{"formula": "HfZr4C4", "sg": "C2/c", "xc": "r2SCAN meta-GGA", "volume [A^3/atom]": 14.4}
{"formula": "Ba2GeS4", "sg": "Pnma", "xc": "G₀W₀@r2SCAN, before the exciton", "calculated fundamental gap from G0W0 without electron–hole interaction [eV]": 4.06}
{"formula": "Cu7Ga4Sb8", "sg": "P3", "case": "no spin", "xc": "r2SCAN+rVV10", "volume [A^3/atom]": 22.5}
{"formula": "CoBiSrSbO6", "sg": "P2_1", "xc": "r2SCAN+U", "site magnetic moment (max.) [μ_B]": 2.61, "saturation magnetisation μ_0M_s [T]": 0.00, "energy of the lowest non-ferromagnetic order relative to the ferromagnetic state [meV per magnetic atom]": -7}
{"formula": "BaMn4O12", "sg": "Im-3m", "xc": "r2SCAN meta-GGA", "volume [A^3/atom]": 11.9}
{"formula": "TaFe3Se5", "sg": "P-1", "xc": "r2SCAN+rVV10", "D_calc [g/cc]": 6.39, "signed distance to the hull of all other phases (positive above) [meV atom⁻¹]": 24, "cohesion energy [eV per atom]": 4.61}
{"formula": "Al4YN5", "sg": "Cmmm", "xc": "r2SCAN meta-GGA", "D_calc [g/cc]": 4.31, "signed distance to the hull of all other phases (positive above) [meV atom⁻¹]": 199, "cohesion energy [eV per atom]": 5.74}
{"formula": "FeP3N6", "sg": "P4_32_12", "xc": "r2SCAN+rVV10", "volume [A^3/atom]": 11.9}
{"formula": "ZnPt2Sc (110) surface", "sg": "Fm-3m", "xc": "r2SCAN meta-GGA", "E_vac − EF [eV]": 4.22}
{"formula": "VLaO4", "sg": "P6_222", "xc": "r2SCAN meta-GGA", "heat of formation [eV per atom]": -3.22}
{"formula": "frankdicksonite (BaF2)", "experiment": "cohesive energy = 1533 kJ/mol (atomization energy of the solid, per formula unit)", "xc": "AFQMC on cohesion (with the RPA's size correction)", "atomisation energy per atom calculated with AFQMC [eV per atom]": 5.36, "proportion of the cohesion energy arising from correlation effects [%]": 25}
{"formula": "NbMnAuSnSi", "sg": "P21/m", "xc": "r2SCAN meta-GGA", "heat of formation [eV per atom]": -0.23}
{"formula": "Nb3Al4O13F", "sg": "P3", "xc": "r2SCAN meta-GGA", "D_calc [g/cc]": 4.78, "signed distance to the hull of all other phases (positive above) [meV atom⁻¹]": 25, "cohesion energy [eV per atom]": 6.54}
{"formula": "MnSb2Se5", "sg": "P2_1/m", "xc": "HSE06+D3", "calculated bandgap [eV]": 0.00}
{"formula": "Zn7FeScO10", "sg": "Pm", "xc": "r2SCAN+U", "heat of formation [eV per atom]": -1.99}
{"formula": "ZrMgSe3", "sg": "R-3", "xc": "r2SCAN+rVV10", "D_calc [g/cc]": 4.88, "cohesion energy [eV per atom]": 4.65}
{"formula": "rock-salt CoO", "sg": "Fm-3m", "case": "double counting: following, kelvin: 600", "xc": "PBEsol+DMFT at 600 K", "magnetic-ion contribution to the states at the poorer edge of that gap [%]": 0.00}
{"formula": "V3Si4O10F2", "sg": "C2/m", "xc": "HSE06 hybrid DFT", "calculated smallest direct band-gap energy Eg,dir [eV]": 3.80}
{"formula": "TaZn2Y2N5", "sg": "Cmc2_1", "case": "non-spin-polarized", "xc": "r2SCAN meta-GGA", "calculated smallest direct band-gap energy Eg,dir [eV]": 1.93}
{"formula": "PdSiS3", "sg": "Pbam", "xc": "HSE06 hybrid DFT", "calculated smallest direct band-gap energy Eg,dir [eV]": 2.61}
{"formula": "Pd3Ge", "sg": "I4/mcm", "xc": "r2SCAN meta-GGA", "net magnetic moment μ [μB/atom]": 0.00}
{"formula": "MoBa3OSe4", "sg": "P4/mmm", "xc": "r2SCAN meta-GGA", "D_calc [g/cc]": 6.01, "signed distance to the hull of all other phases (positive above) [meV atom⁻¹]": 200, "cohesion energy [eV per atom]": 4.62, "Fermi-level density of states [per eV per atom]": 0.06}
{"formula": "RuCrMnO6", "sg": "P4_2nm", "case": "element: Ru", "xc": "PBEsol+U+V", "average linear-response Hubbard U [eV]": 5.56, "mean linear-response V (metal–ligand) [eV]": 1.44, "d-state share of the valence band edge calculated with PBEsol+U+V [%]": 13}
{"formula": "SrC2", "sg": "Pa-3", "experiment": "SrC2 (I4/mmm): volume = 19.09 Å³/atom (diffraction)", "xc": "r2SCAN+rVV10", "volume [A^3/atom]": 19.3}
{"formula": "RhCoMnSi (111) surface", "sg": "F-43m", "xc": "r2SCAN meta-GGA", "surface energy per unit area [J m⁻²]": 2.43}
{"formula": "MoGaSbSe5", "sg": "P-3", "xc": "r2SCAN+rVV10", "calculated bandgap [eV]": 0.29}
{"formula": "Sc3WO6", "sg": "R-3", "xc": "harmonic phonons (r2SCAN+U, with PBEsol+U's Born charges)", "r2SCAN+U frequency of the lowest zone-center optical mode (imaginary reported as negative) [cm⁻¹]": 124, "ω_max(Γ) (r2SCAN+U, no LO-TO splitting) [cm⁻¹]": 690, "r2SCAN+U frequency of the lowest cell-doubling zone-boundary phonon (imaginary modes listed as negative) [cm⁻¹]": 59, "frequency of the most unstable phonon mode from r²SCAN+U (negative, or 0 if all modes are stable) [cm⁻¹]": 0, "highest lattice vibrational frequency from r2SCAN with a Hubbard U correction [cm⁻¹]": 703, "average vibrational frequency from r2SCAN with a Hubbard U correction [cm⁻¹]": 360}
{"formula": "SnZn2Sb2 (911) surface", "sg": "C2/m", "xc": "r2SCAN+rVV10", "E_vac − EF [eV]": 4.92}
{"formula": "Ga2Fe3 (0001) surface", "sg": "R-3m", "xc": "r2SCAN meta-GGA", "E_vac − EF [eV]": 4.62}
{"formula": "Ca2CuNiN2", "sg": "P42/mnm", "xc": "DFT (PBEsol)", "bulk modulus [GPa]": 109}
{"formula": "Cu2TaO4", "sg": "P-1", "xc": "r2SCAN+rVV10", "D_calc [g/cc]": 6.81, "signed distance to the hull of all other phases (positive above) [meV atom⁻¹]": 66, "cohesion energy [eV per atom]": 5.84}
{"formula": "SrNdMnRuO6", "sg": "P21", "xc": "r2SCAN+U", "heat of formation [eV per atom]": -2.48}